First-principles data

At the LDA level, PbSn<sub>2</sub>Te<sub>3</sub> (Immm, no. 71) shows a mean atomic volume of 31.1 Å3/atom.
At the r²SCAN level, Sc2Hf5ZrN8 (I4/mmm) (-1% biaxial strain in the (110) plane) shows a mean density of states in a window of roughly ±0.4 eV centred on E<sub>F</sub> of 0.273 states/eV per atom, a ΔE vs. the undeformed cell of 4.959 meV per atom and an average in-plane stress (tensile positive) of -6.826 GPa.
In experiments on Hf2Rh (Fd-3m), the formation enthalpy is -201 kJ/mol (give or take 0.016). According to RPA@r2SCAN, Hf<sub>2</sub>Rh (I4/mmm, no. 139) has a ΔE<sub>f</sub> of -0.60 eV/atom.
At the BLYP level, Cu<sub>2</sub>CrGaO<sub>4</sub> (P-3m1, no. 164) (spins parallel) shows a magnetic moment per atom of 0.38 Bohr magnetons per atom.
According to PBEsol, Pb<sub>4</sub>GeSe<sub>5</sub> (I4, no. 79) has a ΔE<sub>f</sub> of -0.46 eV/atom.
At the r²SCAN level, BaSrNi2Rh4In8 (P2/m) shows a mean atomic volume of 21.8 Å3/atom.
According to PET-OMAD-S (machine-learned potential), TaRu<sub>5</sub>Al<sub>4</sub> (P4/mmm, no. 123) has a frequency of the lowest Γ-point optical mode (negative values denote imaginary frequencies) of 69.23 cm⁻¹.
At the r²SCAN level, Rb2MgIBr3 (Immm) shows a mean atomic volume of 37.6 Å3/atom.
At the r²SCAN level, Ta<sub>3</sub>Co<sub>7</sub>MoAl (P3m1, no. 156) (remark: doubtful) shows a magnetic moment per atom of 0.09 Bohr magnetons per atom.
In experiments on CeBr3 (P63/m), the density is 5.23 g/cm³ (single crystal). According to rev-vdW-DF2, CeBr<sub>3</sub> (cerium bromide) (Cmcm, no. 63) has a mass density of 5.273 g/cm³, a mean NN distance of 2.982 Å, an a-axis lattice constant of 4.131 Å, a b-axis lattice constant of 12.59 Å, a unit cell dimension c of 9.201 Å and an average Ce-site bond length (8 nearest neighbors) of 3.039 Å.
According to MACE-MPA-0 (machine-learned potential), Ba<sub>5</sub>TaSb<sub>3</sub>O<sub>15</sub> (P3m1, no. 156) (remark: without LO-TO splitting) has a top zone-centre optical mode of 735 cm⁻¹.
At the r²SCAN level, γ-magnesium hydride (-1.6% uniaxial strain along [010]) shows a m<sub>h</sub>* (harmonic average over directions) of 1.114 m_e, a ΔE vs. the undeformed cell of 0.728 meV per atom and a uniaxial stress (+ tensile, − compressive) of -1.314 GPa.